{"compound": "CdHgMgSe₃", "space_group": "P-4m2, no. 115", "method": "DD-r2SCANH", "calculated minimum direct band gap [eV]": 1.705}
{"compound": "GeLi₂O₃", "space_group": "Cmc2₁, no. 36", "system": "in the unit cell of Li₂SiO₃", "method": "r²SCAN", "average nearest-neighbor distance ⟨d_NN⟩ [Å]": 1.773, "⟨d⟩ from the Ge site to its 4 NNs [Å]": 1.757}
{"compound": "Nb₂O₆Sn", "space_group": "C2/c, no. 15", "method": "mBEEF", "cell volume per atom [A^3/atom]": 13.2, "observed": "volume 12.87 Å³/atom (diffraction)"}
{"compound": "FeGe₃La", "space_group": "I4mm, no. 107", "system": "-2.25% (001) biaxial strain", "method": "PBEsol", "lowest optical-branch frequency at the BZ center (negative for an imaginary mode) [1/cm]": 108.8}